Calculated properties

DFT (PBEsol) gives Ge1 O2 Pt1 (R-3m) an average volume per atom of 12.2 Å^3/atom.
rev-vdW-DF2 predicts that Pt3 Se8 Ti1 (C2/m) ((100)-plane biaxial strain: -2.4%) has an average volume per atom of 21.1 Å^3/atom.
PET-OMAD-S (machine-learned potential) gives Al2 As2 In1 Sb1 (P3m1) a Hill shear modulus of 25.42 GPa, a Young's modulus (Voigt–Reuss–Hill average) of 65.98 GPa, an elastic constant C11 of 87.04 GPa, an elastic constant C12 of 37.76 GPa, an elastic constant C13 of 31.92 GPa and an elastic constant C33 of 114.1 GPa.
DFT (PBEsol) gives Ba3 Bi2 O6 (I4/mmm) a harmonic average of the effective mass of holes over crystal directions of 0.193 m_0.
PET-MAD-S 1.6 (machine-learned potential) gives In1 N4 Sc3 (P4/mmm) a lowest zone-center optical phonon frequency (negative if imaginary) of 129.8 cm-1.
DFT (PBE) predicts that SnSi7C8 (R3m) (-1% biaxial strain in the (0001) plane) (remark: doubtful: the gap is so narrow that the bands may be inverted) has a conduction-band effective mass of 0.46 m_0.
PET-OMat-S (machine-learned potential) gives Hf1 N7 Ti6 (I4/mmm) a bulk modulus B of 268 GPa.
SevenNet-l3i5 (machine-learned potential) gives Hf2 O6 Zr1 (I4/mmm) (under 4 GPa pressure) an average volume per atom of 10.9 Å^3/atom.
DFT (LDA) gives Ge1 Ni1 Pd1 Si1 (Pm) (under 3 GPa pressure) a computed bandgap energy of 0.00 eV.
DFT (PBE) predicts that TiW3C2N2 (P3m1) (+1.6% uniaxial strain along [1-100]) has an average DOS within approximately ±0.2 eV of the Fermi level of 0.358 states/eV per atom.
DFT (LDA) predicts that ZrTi3O8 (P-4m2) (at 16 GPa) (remark: doubtful) has a harmonic average of the effective mass of holes over crystal directions of 1.545 m_0.
GLLB-SC gives rhombohedral barium titanate ((0001)-plane biaxial strain: -2.4%) a conduction-band effective mass of 1.15 m_0. In the lab, unstrained BaTiO3 (P4mm) shows an electron mass of 6.5 m_e.
DFT (PBEsol) gives Al1 Ga1 S3 (Cm) (remark: doubtful) a harmonic average of the effective mass of holes over crystal directions of 0.841 m_0.
DFT (PBEsol) gives Cu (copper) a crystal density of 9.306 g/cc, a mean NN distance of 2.522 Å, a unit-cell parameter a of 3.566 Å and a mean Cu-site bond distance (CN = 12) of 2.522 Å. Experimentally, it has a density of 8940 kg/m³, or 8.94 g/cm³ (annealed) and a = 3.6 Å (fcc, 298 K).
vdW-DF gives Pb1 Se1 Sn1 Te1 (R3m) a formation energy from the elements of -0.49 eV/atom.
PBE+U gives Co1 F6 K1 Tm1 (P321) an average volume per atom of 16.6 Å^3/atom.
DFT (PBEsol) predicts that MgMnSeTe (Pm) (+2% uniaxial strain along [001]) has a computed bandgap energy of 0.00 eV.
DFT (PBEsol) predicts that Mo1 Si4 W1 (C2/m) ((001)-plane biaxial strain: -2%) has an average DOS within approximately ±0.2 eV of the Fermi level of 0.088 states/eV per atom, a strain-induced change in total energy of 19.05 meV/atom and an average in-plane stress (σ_xx + σ_yy)/2 (tensile > 0) of -11.55 GPa.
PBEsol+SOC gives alpha-zirconium an average DOS within approximately ±0.2 eV of the Fermi level of 1.020 states/eV per atom.
revPBE gives Al1 N2 Y1 (P3m1) a conduction-band effective mass of 0.24 m_0.
DFT (PBEsol) gives Al2O3 (alumina) (R3m) a unit-cell parameter a of 3.017 Å, a length of lattice vector c of 17.32 Å, a crystal density of 3.720 g/cc and a mean NN distance of 1.868 Å. When Al2O3 (corundum, R-3c) is measured, the density is 3.98 g/cm³.
DFT (PBEsol) predicts that wurtzite CdTe (P63mc) (-0.5% uniaxial strain along [1-100]) has an avg. transverse strain ε_T of 0.166 %.
WC gives rock-salt lead selenide (Fm-3m) an average volume per atom of 28.3 Å^3/atom. Measurements on PbSe (Fm-3m) find a volume of 28.67 Å³/atom (298 K, diffraction).
DFT (PBEsol) gives a sheet of YCI (+2.25% uniaxial strain along a shortest lattice vector) an average DOS within approximately ±0.2 eV of the Fermi level of 0.264 states/eV per atom, a strain-induced change in total energy of 3.026 meV/atom and a uniaxial stress (tension positive) of 2.173 N/m.
MACE-MPA-0 (machine-learned potential) predicts that HfGeO4 (hafnium germanate) (P-4m2) (remark: doubtful: the cell is unstable against strain in DFT) has an elastic constant C11 of 271.6 GPa, an elastic constant C12 of 268.9 GPa, an elastic constant C13 of 64.08 GPa, an elastic constant C33 of 162.6 GPa and an elastic constant C44 of -293.6 GPa.
hybrid DFT (HSE06) predicts that rock-salt scandium nitride has a computed minimum direct band gap of 2.017 eV. Experimentally, ScN (Fm-3m) has a smallest direct gap of 2.1 eV (rock-salt).
DFT (r2SCAN) gives TiVGa5 (Pmc21) (+2% biaxial strain in the (010) plane) an average DOS within approximately ±0.4 eV of the Fermi level of 0.448 states/eV per atom, a strain-induced change in total energy of 10.06 meV/atom and an average in-plane stress (σ_xx + σ_yy)/2 (tensile > 0) of 4.928 GPa.
r2SCAN+D3(BJ) gives Mo2 Se3 Te5 W2 (Pm) ((001)-plane biaxial strain: -0.75%) a computed bandgap energy of 0.00 eV.
rSCAN predicts that β-MoSi2 (P6222) has a computed bandgap energy of 0.15 eV.
PET-OMAD-S (machine-learned potential) gives As2 In3 P1 (I-4m2) a lowest zone-center optical phonon frequency (negative if imaginary) of 48.87 cm-1.
DFT (LDA) predicts that Mg1 O3 Zn2 (Cmc2_1) has a conduction-band effective mass of 0.23 m_0.
rigid-ion Morse (force field) gives CaCoO2 (P4/mmm) (+1.6% uniaxial strain along [100]) a strain-induced change in total energy of 1.707 meV/atom and a σ (uniaxial, tension positive) of 2.734 GPa.